DFT results

* monoclinic BaSrBiTaO$_6$ (space group Cm): LC-ωPBE+SOC min. optical phonon freq. at Γ (imag. as negative) 36.27 cm⁻¹
* triclinic ScBrCl$_2$ (space group P1): r2SCAN meta-GGA (remark: doubtful: it includes the strain energy of another functional's geometry) enthalpy of formation -2.32 eV per atom
* CaFe2Si2N (space group I4/mmm): DFT (PBEsol) magnetization M 0.45 μB per atom
* anatase HfO2 (space group I41/amd), +2% uniaxial strain along [001]: PET-OMAD-S+D3(BJ) (machine-learned potential) volume per atom 13.7 A^3/atom; vs experiment: unstrained HfO2 (P21/c): volume 11.53 Å³/atom (diffraction)
* hexagonal Ta$_3$C$_2$S (space group P6$_3$/mmc): DFT (PBEsol) volume per atom 12.3 A^3/atom
* orthorhombic ordered Sc$_{0.8}$Ga$_{0.2}$N (space group Immm): HSE06 hybrid DFT (remark: without LO-TO splitting) highest-frequency Γ mode without LO–TO splitting 691 cm⁻¹
* monoclinic ordered Cd$_{0.2}$Zn$_{0.8}$S$_{0.4}$Te$_{0.6}$ (space group Cm): DFT (PBEsol) Hill shear modulus 24.39 GPa, modulus of elasticity (Hill average) 63.96 GPa, ν (Hill average) 0.311, longitudinal sound velocity v$_l$ (polycrystalline) 4.057 km/s, polycrystalline transverse sound velocity 2.124 km/s, θ$_D$ from the mean sound velocity 241.2 K
* tetragonal ordered NaLiS$_{0.5}$Se$_{0.5}$ (space group P4mm): PET-OMat-S (machine-learned potential) min. optical phonon freq. at Γ (imag. as negative) 108.0 cm⁻¹, average lattice thermal conductivity at room temperature 2.311 W/m-K, κ$_{ph}$(300 K) perpendicular to the c axis 2.625 W/m-K, lattice thermal conductivity parallel to c (300 K) 1.684 W/m-K, isotopically pure lattice thermal conductivity κ$_{pure}$ at room temperature, averaged over x, y and z 2.359 W/m-K
* triclinic ordered BaSrTiTe$_{1.5}$Se$_{2.5}$ (space group P1): r2SCAN meta-GGA (remark: doubtful) hole effective mass m$_h$* harmonically averaged over directions 1.018 m₀
* orthorhombic TiNi$_2$ (space group Cmcm), under uniaxial strain of +2% in the [010] direction: vdW-DF3-opt2 (remark: doubtful: the average over energy may be far from the value at the Fermi level itself, and can even change the other way) mean density of states in a window of roughly ±0.2 eV centred on E$_F$ 0.888 states/eV per atom
* Al2NP (space group Pmn21), +1.5% biaxial strain in the (001) plane: GW (G0W0 from r2SCAN) computed energy gap 1.48 eV
* monoclinic CoNiCu$_4$ (space group P2/m): EAM (force field) volume per atom 11.6 A^3/atom